formula; symmetry; case; expt.; method; remark; result
AsAuF6; Fm-3m, no. 225; -; -; DFT (PBEsol); -; ΔEf -1.6 eV/atom
O6Pb2RuTa; P4/mmm, no. 123; +2% biaxial strain in the (110) plane, other dimensions held; -; DFT (PBEsol); -; net magnetization 0.1 Bohr magnetons per atom
AsB2P; R3m, no. 160; +2.4% biaxial strain in the (10-10) plane, other dimensions held; -; evGW@r²SCAN; -; calculated E_gap 1.7 eV
AlPTe2Se2; P1; -; -; DFT (PBEsol); doubtful; "average high-frequency dielectric constant 11.05; polarization-averaged long-wavelength refractive index 3.325"
Nb3Ru4Ti; I4/mmm, no. 139; -; -; HISS; -; volume per atom 15 Å3/atom
MnRhAgSn; F-43m; -; -; BLYP; -; ΔEf 0.0 eV/atom
BiLiSr; P-6m2, no. 187; -; -; HSE06 hybrid DFT; -; Debye temperature (elastic) 208.0 K
Hg4MgSe2Te3; I-4m2, no. 119; -; -; DFT-LDA; -; volume per atom 30 Å3/atom
STe5Zr4; C2/m, no. 12; -3% biaxial strain in the (010) plane; -; DFT (PBEsol); -; "strain energy per atom 21.55 meV per atom; half-trace of the in-plane stress tensor (compression negative) -4.779 GPa"
Nb2Rh3; Immm, no. 71; -; -; TASK; -; electronic density of states near the Fermi level (within about 0.2 eV) 0.786 states/eV per atom
Ruddlesden-Popper FeO4Sr2; -; spins up-up-down-down; FeO4Sr2 (I4/mmm): ordered moment = 2.65 μB (for Fe, 1.8 K, neutron powder diffraction); DFT-LDA; -; largest atomic spin magnetic moment 2.609 μB
Mn3Sn; Pm-3n, no. 223; -; Mn3Sn (phase not stated): ordered moment = 3 μB (for Mn, approximate, non-collinear 120 degree order); DFT-LDA; not the ground state; "electronic density of states near the Fermi level (within about 0.2 eV) 1.663 states/eV per atom; electron spin polarization in an energy window around EF 40.15 %; largest atomic spin magnetic moment 0.879 μB"
Ca3N6W2; I4/mmm, no. 139; -1% biaxial strain in the (001) plane; -; PET-OMat-S (machine-learned potential); -; "strain energy per atom 3.007 meV per atom; half-trace of the in-plane stress tensor (compression negative) -3.385 GPa"
PtCo2Ni9; P4/mmm; at 4 GPa; -; PBEsol+DMFT; -; "maximum dynamically screened moment of a d shell in the paramagnetic state 1.418 μB; maximum equal-time d-shell moment 1.798 μB; quasiparticle mass enhancement 2.784"
fcc Kr; Fm-3m, no. 225; -; band gap = 11.7 eV (solid, 20 K, optical absorption); r²SCAN+rVV10; -; calculated direct band gap 7.974 eV
Al5IrPdSr; Imm2, no. 44; -; -; DFT (PBEsol); -; bulk modulus B 83 GPa
AlBa6SbSn; P-6, no. 174; -; -; PET-OMat-S (machine-learned potential); -; bulk modulus B 21 GPa
Cu4F3H; Pm-3m, no. 221; -; -; DFT (PBEsol); -; ΔEf -0.4 eV/atom
TaMn3Pd12; P4/mmm; -; -; SevenNet-0 (machine-learned potential); -; ΔEf -0.3 eV/atom
Ga2GeIr4PbSr4; I4mm, no. 107; -; -; DFT (PBEsol); -; ΔEf -0.4 eV/atom
CoCuIn2Ni2; P3m1, no. 156; -1.5% biaxial strain in the (0001) plane; -; DFT (PBEsol); -; "unit-cell parameter a 4.160 Å; c-axis length 5.261 Å; volumetric mass density 9.890 g cm⁻³; average nearest-neighbor distance ⟨dNN⟩ 2.539 Å; minimum first-shell distance around Cu 2.550 Å; maximum distance from Cu to its first-shell neighbors 2.921 Å"
Pt2TaTi5; P-4m2, no. 115; -; -; PET-OMat-S (machine-learned potential); -; "VRH shear modulus G 74.25 GPa; Young's modulus E in the Hill approximation 193.9 GPa; second-order elastic constant C11 290.7 GPa; second-order elastic constant C12 101.7 GPa; second-order elastic constant C13 105.4 GPa; second-order elastic constant C33 290.5 GPa"
HfS2Te2W; P-3m1, no. 164; on the lattice of WMoS2Te2; -; HSE06+D3(BJ); -; calculated E_gap 0.0 eV
AsHf6MnP; P-6, no. 174; spins alternating (10-11) planes; -; optPBE-vdW; doubtful; largest atomic spin magnetic moment 0.000 μB
Mo2Na2O7; P-1, no. 2; -; -; SevenNet-0 (machine-learned potential); -; volume per atom 15 Å3/atom
HfMnTe4; P-3m1, no. 164; -; -; r²SCAN+rVV10; -; "volumetric mass density 7.118 g cm⁻³; average nearest-neighbor distance ⟨dNN⟩ 2.796 Å; unit-cell parameter a 3.939 Å; c-axis length 12.91 Å; average Hf-site bond length (6 nearest neighbors) 2.875 Å"
PdNi3Au3In5; P3m1; -; -; HSE06 hybrid DFT; -; calculated E_gap 0.0 eV
Bi2KO6Ru; R3, no. 146; -3.6% biaxial strain in the (0001) plane; -; GAM; doubtful; "reflectance R at λ = 589 nm 23.72 %; index of refraction n for 589 nm light 2.453; optical extinction coefficient at a wavelength of 589 nm 0.970; index of refraction n for 193 nm light 1.379; optical extinction coefficient at a wavelength of 193 nm 1.591"
AsSbSeTe2; -; 2D sheet; -; DFT (PBEsol); -; mean in-plane stiffness (2D Young's modulus) 58.07 N/m
Ca2Ge2Ni; C2/m, no. 12; -; -; MACE-MPA-0 (machine-learned potential); -; "VRH shear modulus G 33.15 GPa; Young's modulus E in the Hill approximation 82.48 GPa; Poisson's ratio from the Hill-averaged bulk and shear moduli 0.244; aggregate compressional wave velocity VP 4.673 km/s; isotropic aggregate VS 2.720 km/s; Debye temperature (elastic) 325.3 K"
MnO3Zr; R3c, no. 161; -; -; r2SCAN meta-GGA; -; net magnetization 0.0 Bohr magnetons per atom
BrClK6O2; Cmmm, no. 65; -; -; DD-PBE0; -; calculated E_gap 3.7 eV